Crystal; Symmetry; Case; experiment; Method; Remark; Result
LaIn2; Imma; (011) surface; -; r²SCAN; -; surface energy 0.73 J/m2
GaAgOS; #14; -; -; r²SCAN; -; "electrons' distance to the next band at their edge 0.59 eV; holes' least distance to the next band, among the states near their edge 0.00 eV; hole mass in the lightest direction 1.03 mₑ; hole mass in the heaviest direction 7.14 mₑ; distance from the holes' edge to the other spin's 0.00 eV; holes' distance to the next band at their edge 0.26 eV"
ZrTiO4; P21212; -; ZrTiO4 (alloy, Pbcn): band gap = 3.65 eV (diffuse reflectance at room temperature); HSE; -; calculated least direct gap 4.35 eV
Nb8Rh; R-3; -; -; r²SCAN; -; "density 8.95 g/cm³; energy above competing phases 22 meV/atom; cohesive energy 6.46 eV/atom; states at Fermi level 0.84 per eV per atom"
1T-NiLi2O2; -; -; -; a search for hops corrected in HSE06 (with a learned potential, which alone relaxed some or all structures); here with no correction for the supercell's size; migration barrier for O by vacancies along the easiest path, by HSE06 1.64 eV
Si2BP; #122; -; -; the study of doping limits (r2SCAN, against HSE06's band edges); -; "n-type doping limit below the conduction-band bottom -0.87 eV; p-type doping limit above the valence-band top 0.12 eV; lower doping limit -0.87 eV"
(10-10)-oriented Bi2AgPt surface; #164; sites: 1; -; RPA, on RPBE's structures; relaxed again to a volume 8% larger than its try's; adsorption energy of O in the RPA 1.32 eV
Cu5Ni2La5; #12; -; -; r²SCAN; -; energy of formation -0.17 eV/atom
(100)-oriented ZrPbO4 surface; #65; -; -; r2SCAN+rVV10; -; surface energy 1.06 J/m2
TiTa4S10; R3m; -; -; r2SCAN+rVV10; -; volume 19.6 Å³/atom
In2Y5O; #62; -; -; r²SCAN; -; energy of formation -1.09 eV/atom
La3SiCl3; #214; -; -; r2SCAN+rVV10; -; net moment 0.00 μB/atom
Nb5Si3N; #193; -; -; r²SCAN; -; calculated band gap 0.00 eV
Ba2Ti13O22; Cc; -; Ba2Ti13O22 (Cmce): volume = 11.20 Å³/atom (diffraction); r2SCAN+U; -; volume 11.6 Å³/atom
HgAg2GeS4; #7; -; -; r2SCAN+rVV10; -; net moment 0.00 μB/atom
Al6In17BiO36; #1; -; -; r²SCAN; -; "density 6.70 g/cm³; energy above competing phases 42 meV/atom; cohesive energy 4.92 eV/atom"
SbAs3Te6; #8; -; -; GGA-PBEsol; -; energy of formation -0.03 eV/atom
TaMg15Si16O48; #8; -; -; r²SCAN; -; "shear modulus 106 GPa; Young's modulus 274 GPa"
Hf5SrBa4O15; #166; -; -; r²SCAN; -; net moment 0.00 μB/atom
(101)-oriented C11b MoSi2 surface; -; -; -; r2SCAN+rVV10; -; surface energy 2.62 J/m2
LiPt3; Pm-3m; (111) surface; -; r²SCAN; -; surface energy 1.59 J/m2
In2Pt2Sc; #59; -; -; r2SCAN+rVV10; -; "density 11.10 g/cm³; energy above competing phases 20 meV/atom; cohesive energy 5.22 eV/atom; states at Fermi level 0.46 per eV per atom"
In3Te4; R-3m; (0001) surface; -; r2SCAN+rVV10; -; work function 5.06 eV
(100)-oriented murdochite-type MnNi6O8 surface; -; -; -; r2SCAN+U; -; surface energy 1.18 J/m2
SrLiSb; #62; -; -; HSE06+D3; -; calculated band gap 1.05 eV
TcCu8Ag16P7Se32; #1; -; -; r²SCAN; -; bulk modulus 42 GPa
Ag2GaAlS4; I-4; -; -; GLLB-SC; -; calculated excess of the least direct gap over the band gap in GLLB-SC 0.00 eV
LaB2O4Cl; #2; -; -; an estimate of Ce³⁺'s light (r2SCAN+U ΔSCF and a learned potential's force constants); -; "estimated Stokes shift of Ce³⁺ 0.32 eV; estimated width of each of Ce³⁺'s two emission bands at 300 K 226 meV"
GaPd6Se2; #107; -; -; r²SCAN; -; "density 9.37 g/cm³; energy above competing phases 35 meV/atom; cohesive energy 3.98 eV/atom; states at Fermi level 0.44 per eV per atom"
MnCs4F6; #167; neutral point defect V_Mn, Mn-rich regime; -; r2SCAN+U; -; defect formation energy 4.00 eV
SrSi6N8; #44; -; -; r²SCAN; -; "shear modulus 109 GPa; Young's modulus 268 GPa"
InDy2Te; #166; -; -; r2SCAN+rVV10; -; energy of formation -1.04 eV/atom